{"formula": "NaLaZr2O6", "sg": "Imm2", "xc": "r²SCAN", "electronic dielectric permittivity εel (r2SCAN meta-GGA)": 4.42}
{"formula": "Ge4TeSe3", "sg": "R3m", "xc": "r2SCAN+rVV10", "heat of formation [eV per atom]": -0.13}
{"formula": "ilmenite-type TlSbO3", "xc": "r2SCAN+rVV10", "bulk modulus B0 [GPa]": 43}
{"formula": "Zr5Rh2In4", "sg": "Pbam", "xc": "r²SCAN", "atomic volume [Å3/atom]": 20.6, "experiment": "volume = 20.23 Å³/atom (diffraction)"}
{"formula": "Hf3As2", "sg": "Pnma", "xc": "r2SCAN, intrinsic part, bands filled at 300 K", "r²SCAN intrinsic SHC for a spin current polarized along its flow direction [ħ/e S/cm]": 212, "intrinsic spin Hall conductivity calculated with r²SCAN [ħ/e S/cm]": -548}
{"formula": "Zn2SiTe4", "sg": "I-42m", "xc": "r²SCAN", "heat of formation [eV per atom]": -0.35}
{"formula": "Mg3ZnS4", "sg": "P-43m", "xc": "HSE", "computed E_gap [eV]": 4.08}
{"formula": "ZnBeS2", "sg": "R3m", "xc": "a fit to the RPA's screening (on r2SCAN's bands)", "reciprocal screening length [Å⁻¹]": 1.31}
{"formula": "Ag2ZnSnTeS3", "sg": "Cm", "xc": "HSE", "net magnetic moment μ [Bohr magnetons per atom]": 0.00}
{"formula": "CaTa2N3", "sg": "P63/mcm", "case": "(21-30) surface", "xc": "r²SCAN", "surface energy [J m⁻²]": 1.78}
{"formula": "Ba2ZnSe3", "sg": "Pnma", "xc": "r2SCAN+rVV10", "r2SCAN-BTE phonon thermal conductivity at 300 K, maximised over all directions [W/mK]": 2.15}
{"formula": "Ga4SnSb2Te", "sg": "I-42m", "xc": "QSGW", "minimum direct band gap (QSGW) [eV]": 0.81}
{"formula": "ZrRu2Au", "sg": "P4/mmm", "xc": "r²SCAN", "transport spin polarisation Pt (negative for minority spin) [%]": 0.00, "min. plasma freq. over all directions [eV]": 5.13, "ħω_p (largest principal component) [eV]": 5.92, "resistivity–MFP product [10⁻¹⁶ Ω m²]": 8.3, "best-axis resistivity scaling figure of merit ρ0 × λ [10⁻¹⁶ Ω m²]": 7.5, "worst-axis ρλ product [10⁻¹⁶ Ω m²]": 10.7}
{"formula": "CuGa3P2Se2", "sg": "Fmm2", "case": "temperature: 300", "xc": "r²SCAN", "lattice thermal conductivity along [001] at 300 K obtained by solving the BTE with r2SCAN force constants [W/mK]": 11.81}
{"formula": "MgCdZn2Te4", "sg": "I-4", "xc": "r2SCAN+rVV10", "atomic volume [Å3/atom]": 30.9}
{"formula": "Ho2ZnSb4", "sg": "P-4m2", "xc": "r2SCAN+rVV10", "spectral width of the hyperbolic region [eV]": 0.10, "chroma C*": 2, "CIELAB lightness": 73.1, "colour coordinate a*": -2, "b* (yellowness/blueness)": -1, "smallest principal plasma frequency ħω_p [eV]": 2.24}
{"formula": "SrYCuTe3", "sg": "Cmcm", "xc": "r2SCAN+rVV10", "crystal density [g/cc]": 5.87, "formation energy with respect to competing phases [meV/atom]": -18, "cohesive energy of the solid [eV per atom]": 4.41}
{"formula": "AcIr2In2", "sg": "I4/mmm", "xc": "r2SCAN+rVV10", "bulk modulus B0 [GPa]": 120}
{"formula": "Zn2SiSe4", "sg": "I-42m", "xc": "r2SCAN+rVV10", "net magnetic moment μ [Bohr magnetons per atom]": 0.00}
{"formula": "Y4Ge2N", "sg": "I4/mmm", "case": "(001) surface", "xc": "r²SCAN", "work function [eV]": 2.69}
{"formula": "Pd3AgBi", "sg": "P21/m", "case": "(10-3) surface", "xc": "GGA-PBEsol", "work function [eV]": 4.69}
{"formula": "Pd2Te3", "sg": "R-3m", "xc": "r2SCAN+rVV10", "bulk modulus B0 [GPa]": 66}
{"formula": "SrCaGa4O8", "sg": "Imm2", "xc": "r²SCAN", "r2SCAN-BTE phonon thermal conductivity at 300 K, maximised over all directions [W/mK]": 1.67}
{"formula": "α-magnesium nitride", "xc": "r2SCAN+rVV10", "computed E_gap [eV]": 2.20, "experiment": "band gap = 2.8 eV (anti-bixbyite)"}
{"formula": "NbMn", "sg": "Pm-3m", "case": "(110) surface, treated as non-magnetic", "xc": "r²SCAN", "work function [eV]": 4.54}
{"formula": "Ba4PdO6", "sg": "R-3c", "xc": "HSEsol", "heat of formation [eV per atom]": -2.21}
{"formula": "LuZn3N3", "sg": "P63/mmc", "xc": "AMSET without the carriers' screening of phonons (r2SCAN's bands fitted to HSE06's, with spin-orbit coupling)", "ratio of POP to total scattering rate for holes in the pristine crystal at T = 600 K [%]": 97, "AMSET peak σS² along the most favorable axis divided by σS² along the least favorable axis at equal p-type doping and 600 K": 21.6, "doping-optimised p-type AMSET power factor along the most favourable axis at 600 K [μW/(cm K²)]": 10.5, "p-type conductivity at p = 10¹⁹ cm⁻³ and 600 K (AMSET) [S/cm]": 15, "hole mobility at p = 10¹⁹ cm⁻³ and 600 K (AMSET) [cm²/Vs]": 10}
{"formula": "Pd4Cu", "sg": "I4/mmm", "case": "gap: HSE06, wavelength: 365, period: 100, width: 30, height: 150", "xc": "Meep, on PBEsol", "extinction ratio of the wire grid at 365 nm [dB]": 23.0, "TM transmittance of the wire-grid polarizer at 365 nm [%]": 68}
{"formula": "AgBi2Se3Cl", "sg": "C2/m", "case": "temperature: 300", "xc": "Boltzmann equation in r2SCAN+rVV10", "mean relative phonon linewidth at 300 K (BTE, r2SCAN) [%]": 8.74}
{"formula": "lithium metasilicate (Li2SiO3)", "sg": "Cmc21", "xc": "HSE", "κph at 300 K along the most thermally conductive direction, from the BTE at the HSE06 level [W/mK]": 14.15}
{"formula": "C14 TiCr2", "xc": "r2SCAN, with independent particles", "extinction coefficient κ of the film at a wavelength of 365 nm": 3.55, "n (film, λ = 365 nm)": 3.23}
{"formula": "ZnGaAsS", "sg": "R3m", "xc": "r2SCAN+rVV10", "G [GPa]": 42, "elastic modulus (E) [GPa]": 106}